Formula; Symmetry; System; experimental value; Method; Remark; Result
cubic perovskite rubidium zinc fluoride; Pm-3m; +0.5% biaxial strain in the (111) plane; -; WC+SOC; -; electron effective mass 0.41 electron masses
K2Au2Zr2PN3; Fmm2; -; -; HSE06@PBE; -; theoretical band gap 0.95 eV
Ruddlesden–Popper Sr2FeO3F; -; +0.5% biaxial strain in the (001) plane; -; PBE; doubtful; "density of states within about 0.4 eV of the Fermi level 0.264 states/eV per atom; spin polarisation near the Fermi level -60.98 %; energy relative to the unstrained cell 0.094 meV/atom"
SrAlGa; P-6m2; -; -; PBEsol; -; formation energy -0.37 eV per atom
antifluorite sodium sulfide; Fm-3m; +0.8% biaxial strain in the (001) plane; -; RPBE; -; lowest optical phonon at the zone centre (negative if imaginary) 186.8 cm⁻¹
ZrGe2N4; R3m; +3% uniaxial strain along [0001]; -; PBEsol; -; mean transverse strain -0.682 %
cassiterite (tin dioxide); -; +3% uniaxial strain along [001]; unstrained SnO2 (P42/mnm): volume 11.92 Å³/atom (diffraction); LDA; -; volume 11.8 Å³ per atom
Ti2TaNbN4; R3m; +0.8% biaxial strain in the (0001) plane; -; r2SCAN; -; volume 10.2 Å³ per atom
GeC3Si6; Cm; +2% biaxial strain in the (001) plane; -; PBE; -; density of states within about 0.2 eV of the Fermi level 0.093 states/eV per atom
CeGa2; P6/mmm; -; saturation moment per atom 0.4667 μB; PBEsol; -; magnetic moment 0.16 μB per atom
ordered Si0.5Ge0.375Sn0.125; Pm; -0.75% biaxial strain in the (100) plane; -; PET-MAD-S 1.6 (machine-learned potential); -; "energy relative to the unstrained cell 1.297 meV/atom; mean in-plane stress, positive in tension -1.281 GPa"
LuTaO4; P-4m2; at 4.5 GPa; -; HSE06@PBE; -; theoretical smallest direct gap 5.177 eV